HISS run on tetragonal FeGe₂ (iron digermanide) in P4₂/mnm, tetragonal (remark: doubtful) finished: electron band mass = 7.02 mₑ
MACE-MPA-0 (machine-learned potential) run on rhombohedral Al₆SbAs₅ in R3, rhombohedral finished: compression modulus = 76 GPa
LDA run on stannite-type Cu₂HgGeS₄, -1% (100) biaxial strain finished: energy difference ΔE with respect to the unstrained lattice = 1.025 meV atom⁻¹, average in-plane stress (tensile positive) = -0.870 GPa
SevenNet-0 (machine-learned potential) run on tetragonal GdCuOSe in P4/nmm, tetragonal finished: ΔHf = -1.98 eV per atom
HSE06 run on monoclinic CaSe₂ in C2/c, monoclinic finished: first-shell ⟨d⟩ at the Se site = 2.408 Å
Stillinger-Weber (force field) run on tetragonal Cd₂Zn₂SeTe₃ in P-4m2, tetragonal finished: elastic stiffness c44 = 28.41 GPa, isotropic Poisson ratio (VRH) = 0.309, longitudinal wave velocity of the polycrystalline aggregate = 3.790 km s⁻¹, polycrystalline shear wave velocity = 1.994 km s⁻¹, Debye temperature from elastic wave velocities = 214.7 K
HSE06 run on cubic PtNi in P2₁3, cubic finished: net spin moment = 0.81 μ_B/atom [measured: Ni0.5Pt0.5 (alloy, Fm-3m): saturation moment per atom = 0.22 μB (average moment per atom)]
r²SCAN run on monoclinic AuSn in P2₁/m, monoclinic finished: ΔHf = -0.10 eV per atom [measured: AuSn (P63/mmc): formation enthalpy = -30.5 kJ/mol (at 273 K, by metal solution calorimetry)]